Calculated properties

## Ag
r²SCAN+rVV10 results
c33: 136 GPa
c44: 50.0 GPa
c66: 50.0 GPa
expt.: C44 46.1 GPa